DFT results

tetragonal Rh3Ni (100) surface (I4/mmm), 7.4 Å thick by optPBE-vdW → net magnetization 0.0 μB per atom
Sm2CN2O2, (11-20) film, about 10 Å thick, with Y for the outermost Sm by PBEsol → net magnetization 0.9 μB per atom
tetragonal ErPd2Si2 (I4/mmm) by PBEsol+SOC → net magnetization 0.5 μB per atom [experimental value: saturation moment per atom 1.52 μB (single crystal, in a saturating field, along c, 1.8 K, vibrating-sample magnetometry at 120 kOe along the easy c axis)]
UPTe (I4/mmm), (100) surface, 4.0 Å film by HISS → net magnetization 0.9 μB per atom
tetragonal Ru2CoAl2 (001) surface (I4/mmm), 14.0 Å thick by LDA → net magnetization 0.5 μB per atom
orthorhombic CrAsTe (100) surface (Pca21), 12.6 Å thick by LDA → net magnetization 1.0 μB per atom
MgVN2 (R-3m), (10-10) surface, 5.8 Å film by HISS → net magnetization 0.2 μB per atom
monoclinic CaCrMoO6 (Cm) by r2SCAN → net magnetization 0.2 μB per atom
hexagonal Fe2Ge (P-62m) by r2SCAN → net magnetization 1.5 μB per atom
trigonal Cr2PdTe6 (P-31m) by r2SCAN+rVV10 → net magnetization 0.6 μB per atom
UV2O6 (P-31m) by r2SCAN → net magnetization 0.4 μB per atom
tetragonal Ir2CoPt (110) surface (P4mm), 3.8 Å thick by PBEsol → net magnetization 0.4 μB per atom
tetragonal Fe6Co2N (101) surface (I4/mmm), 16.5 Å thick by HSE06 → net magnetization 2.4 μB per atom
tetragonal TiFe3Al2 (110) surface (P4/mmm), 12.2 Å thick by r2SCAN (remark: doubtful) → net magnetization 0.6 μB per atom
rhombohedral MnHgSe2 (11-20) surface (R-3m), 10.0 Å thick by PBEsol → net magnetization 0.4 μB per atom
rhombohedral Fe2Co2Ni (11-20) surface (R3m), 7.4 Å thick by AM05 → net magnetization 1.9 μB per atom
tetragonal MnPdP (100) surface (P4/nmm), 7.3 Å thick by PBEsol → net magnetization 0.8 μB per atom
rhombohedral Rb3TiCl6 (R-3) by PBEsol → net magnetization 0.1 μB per atom
hexagonal Ni3Fe (0001) surface (P63/mmc), 6.0 Å thick by HSE06 (remark: doubtful: the run may have ended in a false, metastable or unconverged electronic or spin state) → net magnetization 1.4 μB per atom
cubic Ti6Al2C (111) surface (Fm-3m), 18.9 Å thick by r2SCAN → net magnetization 0.4 μB per atom
orthorhombic Cs2RuF2I2Br2 (Fmmm) by optB88-vdW → net magnetization 0.2 μB per atom
BaCoTe2O8 (C2/m), (100) surface, 12.7 Å film by r2SCAN+rVV10 → net magnetization 0.2 μB per atom
tetragonal Ti5NbCo4 (P4/mmm) by PBEsol → net magnetization 0.2 μB per atom
tetragonal RhCo2Pt (I-4m2) by r2SCAN → net magnetization 1.3 μB per atom